crystal, space group, system, method, cell volume per atom [Å3/atom], lab value
Ca2CuO3, Immm, +1% uniaxial strain along [001], HSE06 hybrid DFT, 12.5, unstrained Ca2CuO3 (Immm): volume = 12.56 Å³/atom (diffraction)
CuBiOTe, P4/nmm, -, DFT (PBEsol), 19.0, -